Task: estimate the HSEsol result for Cu2ScInO2Te2 (space group P4mm, #99) (remark: without LO-TO splitting).
Answer: highest optical phonon frequency at Γ 524 cm^-1

Q: What does PET-OMAD-S (machine-learned potential) give for BAl4N2As3 (space group I-4m2, #119) (remark: without LO-TO splitting)?
A: The highest optical phonon frequency at Γ is 632 cm^-1.

Task: estimate the PET-OMat-S (machine-learned potential) result for Sr2CaSnTe4 (space group P2/m) (remark: without LO-TO splitting).
Answer: highest optical phonon frequency at Γ 170 cm^-1

Q: What does GFN1-xTB (tight binding) give for SiGe (space group P63mc) (+1% biaxial strain in the (10-10) plane) (remark: without LO-TO splitting)?
A: The highest optical phonon frequency at Γ is 329 cm^-1.
In experiments on Si0.5Ge0.5 (diamond-type random alloy, Fd-3m), the highest zone-centre phonon is 490 cm⁻¹ (film, 300 K, Raman scattering).

Task: estimate the HSE06+D3(BJ) result for SiS2 (space group Ibam, #72) (at 6 GPa) (remark: without LO-TO splitting).
Answer: highest optical phonon frequency at Γ 667 cm^-1
In the lab, SiS2 (bulk chain structure of edge-sharing tetrahedra, Ibam) at ambient pressure shows a highest zone-centre phonon of 630 cm⁻¹ (Raman).

Task: estimate the PBEsol result for FeTi5 (space group P4/mmm, #123) (remark: without LO-TO splitting).
Answer: highest optical phonon frequency at Γ 312 cm^-1

Task: estimate the AM05 result for ZrAg5O3 (space group P31m) (remark: without LO-TO splitting).
Answer: highest optical phonon frequency at Γ 668 cm^-1

Task: estimate the PBEsol result for Zn4Hg3S7 (space group I-4m2, #119) (remark: without LO-TO splitting).
Answer: highest optical phonon frequency at Γ 311 cm^-1

Task: estimate the r2SCAN result for Ba2CN2BrI (space group Cm, #8) (at 3 GPa) (remark: without LO-TO splitting).
Answer: highest optical phonon frequency at Γ 2028 cm^-1

Q: What does MACE-MPA-0 (machine-learned potential) give for Pt4RhFe (space group Amm2, #38) (remark: without LO-TO splitting)?
A: The highest optical phonon frequency at Γ is 186 cm^-1.

Q: What does PBEsol give for Al5InAs3P3 (space group P3m1, #156) (remark: without LO-TO splitting)?
A: The highest optical phonon frequency at Γ is 452 cm^-1.

Task: estimate the PBEsol result for AlInSb2 (space group P-4m2, #115) (biaxially strained by -1.6% in the (001) plane) (remark: without LO-TO splitting).
Answer: highest optical phonon frequency at Γ 326 cm^-1

Q: What does r2SCAN give for ZrPd2Cd (space group Fm-3m) (remark: without LO-TO splitting)?
A: The highest optical phonon frequency at Γ is 167 cm^-1.

Task: estimate the PBEsol result for GaSc3N4 (space group I4/mmm, #139) (at 10 GPa) (remark: without LO-TO splitting).
Answer: highest optical phonon frequency at Γ 591 cm^-1

Q: What does r2SCAN give for LaSe2 (space group Immm, #71) (biaxially strained by +0.75% in the (010) plane) (remark: without LO-TO splitting)?
A: The highest optical phonon frequency at Γ is 288 cm^-1.

Q: What does PBEsol give for Sn4Co (space group Ccce, #68) (remark: without LO-TO splitting)?
A: The highest optical phonon frequency at Γ is 201 cm^-1.

Q: What does MACE-MPA-0 (machine-learned potential) give for Sr2CuAuO4 (space group P4/mmm) (remark: without LO-TO splitting)?
A: The highest optical phonon frequency at Γ is 606 cm^-1.

Task: estimate the PET-MAD-S 1.6 (machine-learned potential) result for AlAg2F5 (space group Immm, #71) (remark: without LO-TO splitting).
Answer: highest optical phonon frequency at Γ 603 cm^-1

Task: estimate the HSE06+D3(BJ) result for 3R-NbSe2 (-1.5% [11-20] uniaxial strain) (remark: without LO-TO splitting).
Answer: highest optical phonon frequency at Γ 308 cm^-1

Task: estimate the r2SCAN result for NbSbP2O10 (space group P4mm) (+1.6% biaxial strain in the (001) plane, other dimensions held) (remark: without LO-TO splitting).
Answer: highest optical phonon frequency at Γ 1128 cm^-1

Q: What does MACE-MPA-0 (machine-learned potential) give for Ni2MoW (space group Pm, #6) (remark: without LO-TO splitting)?
A: The highest optical phonon frequency at Γ is 211 cm^-1.

Task: estimate the r2SCAN result for xenotime-type GdAsO4 (under +3.38% shear between [110] and [001]) (remark: without LO-TO splitting).
Answer: highest optical phonon frequency at Γ 878 cm^-1
Measurements on unstrained GdAsO4 (I41/amd) find a highest zone-centre phonon of 887 cm⁻¹ (polarised Raman).

Q: What does rVV10 give for GeClI (space group Pnma, #62) (remark: without LO-TO splitting)?
A: The highest optical phonon frequency at Γ is 261 cm^-1.

Task: estimate the r2SCAN result for Mg2Ca2AsS2Cl (space group Imm2, #44) (remark: without LO-TO splitting).
Answer: highest optical phonon frequency at Γ 314 cm^-1